[PBE0@PBE] orthorhombic AlInPAs in Pmm2, -1.5% biaxial strain in the (001) plane: calculated minimum direct band gap = 2.304 eV
[PBE] trigonal Zn2HgCaS4 in P3m1: hole effective mass (harmonic mean over directions) = 0.413 mₑ
[AM05] TiMoCSi in R3m (remark: doubtful: it includes the strain energy of another functional's geometry): ΔHf = -0.5 eV/atom
[PBEsol] orthorhombic AlGa3N2P2 in Cmm2, +1.2% biaxial strain in the (001) plane: lowest zone-center optical phonon frequency (negative if imaginary) = 123.3 cm-1
[optB88-vdW] B2 RuTi: calculated Eg = 0.0 eV [experiment: band gap = 0 eV (B2, a metal, no gap)]
[PBEsol] hexagonal Zn2SeTe in P-6m2: density of states within about 0.2 eV of the Fermi energy = 0.229 states/eV per atom, mean Fermi velocity ⟨vF⟩ = 5.180 10⁵ m/s
[SevenNet-l3i5 (machine-learned potential)] trigonal In3NPAs in P3m1: lowest zone-center optical phonon frequency (negative if imaginary) = 30.21 cm-1
[PET-OMat-S (machine-learned potential)] hexagonal W3CsO9 in P6/mmm, at 7.5 GPa: volume per atom = 14 Å³ per atom
[LDA] MgSnO2 in Imma, at 8 GPa: calculated minimum direct band gap = 0.863 eV
[PBEsol] W2Te3S, sheet, +3% biaxial strain in its plane (remark: doubtful): electron affinity (EA) = 4.3 eV
[PET-MAD-S 1.6 (machine-learned potential)] cubic Ag2S in Pn-3m: volume per atom = 27 Å³ per atom [experiment: Ag2S (P21/c): volume = 18.95 Å³/atom (diffraction)]
[RPBE] orthorhombic AgNi2Mn3P3 in Amm2, -1.6% biaxial strain in the (001) plane: density of states within about 0.2 eV of the Fermi energy = 0.614 states/eV per atom, spin polarization ratio near the Fermi energy = -27.02 %, largest local magnetic moment (spin contribution) = 2.229 μ_B
[r²SCAN] tetragonal GaSb in I-4m2: volume per atom = 23 Å³ per atom
[PBEsol] orthorhombic TaCr in Cmmm: ΔHf = 0.1 eV/atom
[MACE-MPA-0 (machine-learned potential)] InGaAl2S6 in R3: K0 = 86 GPa
[PBE] orthorhombic TiCrCN in Pmmm, +2.4% biaxial strain in the (001) plane: a = 3.047 Å, b = 3.105 Å, cell parameter along the c axis = 4.139 Å, volumetric mass density = 5.337 g/cm³, average nearest-neighbour interatomic distance = 2.070 Å, distance from carbon to the closest atom in its first coordination shell = 2.070 Å
[PBEsol] rhombohedral CuSbS2 in R3m, at 8 GPa: density of states within about 0.2 eV of the Fermi energy = 0.559 states/eV per atom, mean Fermi velocity ⟨vF⟩ = 5.114 10⁵ m/s
[r²SCAN] tetragonal PbNa in P4/mmm: lowest zone-center optical phonon frequency (negative if imaginary) = 102.8 cm-1
[HSE06] orthorhombic TaCuS3 in Pnma: calculated Eg = 1.1 eV [experiment: optical gap = 1.0 eV (roughly, at an unstated temperature, by diffuse reflectance, on a powder)]
[SevenNet-l3i5 (machine-learned potential)] tetragonal SnHfSr2O6 in P4/m: volume per atom = 14 Å³ per atom
[r²SCAN] PdTe2 in P-3m1, -2% uniaxial strain along [1-100]: density of states within about 0.2 eV of the Fermi energy = 0.464 states/eV per atom, strain-induced change in total energy = 2.517 meV atom⁻¹, uniaxial stress σ (positive in tension) = -1.641 GPa
[TPSS] InYN2 in R3m: volume per atom = 17 Å³ per atom
[r²SCAN] V6SiAs in Pm-3, -1.5% uniaxial strain along [001]: calculated Eg = 0.0 eV
[GFN1-xTB (tight binding)] trigonal Mo2W2Se7Te in P3m1 (remark: doubtful: it relaxed to a cell whose proportions differ from the given one's by over 8%): stiffness matrix element C13 = 13.71 GPa, stiffness matrix element C33 = 93.32 GPa, stiffness matrix element C44 = 13.33 GPa, νH = 0.238